First-principles data

formula; symmetry; case; theory; result; measured
2H-cuprous aluminate; -; under 4 GPa pressure; PBEsol; "lowest optical phonon frequency at Γ (imaginary shown as negative) 70.52 1/cm; mean clamped-ion dielectric constant 5.709"; CuAlO2 (R-3m) at ambient pressure: electronic permittivity = 3.6 (single crystal, along c, refractive index from interference fringes)
CdHgMg2Se4; Pmm2; +3% shear strain between [010] and [100]; PBE; lowest optical phonon frequency at Γ (imaginary shown as negative) 28.20 1/cm; -
SrCaO2; R-3m; -; rigid-ion Morse (force field); lowest optical phonon frequency at Γ (imaginary shown as negative) 162.3 1/cm; -
alpha-NiS; P63/mmc; +2% uniaxial strain along [1-100]; LDA; lowest optical phonon frequency at Γ (imaginary shown as negative) 85.44 1/cm; -